Calculated properties

We ran r2SCAN on Ge2Sb2S5 [Cm] and found that its mean distance from the S site to its first shell of neighbours is 2.798 Å.
When ordered Ge1.5Si1.5N4 [Pm] (ε_biax = -0.8% in the (010) plane) is calculated with PBEsol, the mean electron effective mass is 0.37 m_e.
When MoSi2-type AlAu2 [I4/mmm] is calculated with PBEsol, the volume is 16.1 Å³/atom.
When face-centered cubic Mo is calculated with TPSS, the calculated band gap is 0.00 eV. In the lab, Mo (phase not stated) shows a band gap of 0 eV (a metal, no gap).
We ran revPBE on TiSiO4 [Cmmm] and found that its mean electron effective mass is 0.86 m_e.
We ran GFN1-xTB (tight binding) on wurtzite CuCl [P63mc] (+2% biaxial strain in the (0001) plane, other dimensions held) and found that its energy relative to the unstrained cell is 6.452 meV/atom and its mean in-plane stress, positive in tension is 2.381 GPa.
When Zn6AuNi5 [Pmmm] is calculated with PET-OMat-S (machine-learned potential), the lowest optical phonon at the zone centre (negative if imaginary) is 83.04 cm⁻¹.
We ran PBEsol on a 2D form of ordered Hf0.5Zr0.5Se2 (in-plane uniaxial ε = +1.2%, ⊥ shortest lattice translation) and found that its hole mass (harmonic mean over directions) is 0.162 m_e, its energy relative to the unstrained cell is 1.078 meV/atom and its uniaxial stress, positive in tension is 0.789 N/m.
When Sn2Ca3O7 [Cmcm] is calculated with PBE0@PBE, the calculated band gap is 4.95 eV.
When SnZrS3Se [P3m1] (ε_biax = +1.5% in the (0001) plane) is calculated with r2SCAN+D3(BJ), the mean electron effective mass is 0.63 m_e.
We ran r2SCANh on CdGeTi2O6 [R3] and found that its calculated smallest direct gap is 2.757 eV.
When BiLiBr4 [C2/m] is calculated with PBE+D3(BJ) (remark: without LO-TO splitting), the highest zone-center phonon frequency is 246 cm-1.
We ran rSCAN on PbTlI3 [Pm-3m] and found that its volume is 49.1 Å³/atom. Experimentally, PbTlI3 (Cmcm) has a volume of 40.81 Å³/atom (diffraction).
We ran PBE on AlInO3 [C2/m] and found that its shortest distance from Al to its first shell of neighbours is 1.766 Å and its longest distance from Al to its first shell of neighbours is 1.815 Å.
When RuSr2GeO6 [I4/m] is calculated with PBE, the net magnetic moment is 0.20 μB/atom.
We ran PBEsol on Zr5HfN6 [C2/m] (ε_biax = -1% in the (100) plane) and found that its lattice constant a is 16.55 Å, its lattice constant b is 3.231 Å, its lattice constant c is 5.504 Å, its density is 8.599 g/cm³, its mean distance to the nearest neighbour is 2.242 Å and its shortest distance from Zr to its first shell of neighbours is 2.249 Å.
When CuAg2Co [R3m] (uniaxial [0001] strain of -3%) is calculated with EAM (force field), the energy relative to the unstrained cell is 6.700 meV/atom and the uniaxial stress, positive in tension is -4.929 GPa.
We ran PBEsol on Al2CoO4 [Fd-3m] and found that its net magnetic moment is 0.00 μB/atom.
When NaSi [C2/c] (+0.8% biaxial strain in the (001) plane) is calculated with PBEsol, the lattice constant a is 11.98 Å, the lattice constant b is 6.436 Å, the lattice constant c is 10.90 Å, the density is 1.826 g/cm³, the mean distance to the nearest neighbour is 2.656 Å and the shortest distance from Si to its first shell of neighbours is 2.389 Å. In the lab, NaSi (C2/c) shows a = 12.17, b = 6.55, c = 11.15 Å (powder XRD, on the paper's own axes).
We ran PBEsol on ZrTaSi2 [R-3m] (cell parameters taken from TaNbSi2) and found that its density of states at the Fermi level is 0.601 states/eV per atom and its mean Fermi velocity is 5.133 10⁵ m/s.
We ran MACE-MPA-0 (machine-learned potential) on Sc2PbS4 [Pnma] and found that its volume is 21.9 Å³/atom. When Sc2PbS4 (Pnma) is measured, the volume is 21.40 Å³/atom (diffraction).
We ran r2SCAN on Cd3SSe2 [Cm] (under uniaxial strain of -1.5% in the [001] direction, other dimensions fixed) and found that its mean electron effective mass is 0.12 m_e.
When marcasite FeS2 (ε_biax = +1% in the (001) plane) is calculated with r2SCAN, the calculated band gap is 1.14 eV.
We ran r2SCAN on CaS [Fm-3m] (on the lattice of SrS) and found that its calculated smallest direct gap is 3.784 eV. In the lab, unstrained CaS (Fm-3m) shows a smallest direct gap of 5.3 eV.
We ran PBEsol on ordered Ga0.5Al0.5As0.5Sb0.5 [R3m] (uniaxial [0001] strain of -2%) and found that its volume is 25.4 Å³/atom.
When RbCsO [F-43m] (ε_biax = -1% in the (001) plane) is calculated with PBEsol, the density is 4.836 g/cm³, the mean distance to the nearest neighbour is 2.968 Å, the shortest distance from O to its first shell of neighbours is 2.968 Å, the longest distance from O to its first shell of neighbours is 2.968 Å and the strain normal to the (001) plane is 0.240 %.
We ran PBE on NbTaO5 [Pmc21] (uniaxial [010] strain of -0.75%) and found that its lattice constant a is 3.596 Å, its lattice constant b is 5.714 Å, its lattice constant c is 12.10 Å, its density is 4.728 g/cm³, its mean distance to the nearest neighbour is 1.864 Å and its shortest distance from Ta to its first shell of neighbours is 1.820 Å.
We ran MACE-MPA-0 (machine-learned potential) on Al12Mo [Im-3] and found that its volume is 16.4 Å³/atom.
We ran WC on FeAlBi2O6 [R3] (uniaxial [0001] strain of -1.5%) (remark: not the ground state) and found that its net magnetic moment is 0.50 μB/atom.
When AlBNP [Pmm2] is calculated with r2SCAN, the calculated band gap is 0.00 eV.
When HfSi [Pm-3m] is calculated with PBE, the density of states at the Fermi level is 1.251 states/eV per atom.
We ran WC on CuPt-ordered GaAlAs2 [R3m] (-4.5% uniaxial strain along [0001]) and found that its calculated smallest direct gap is 0.312 eV.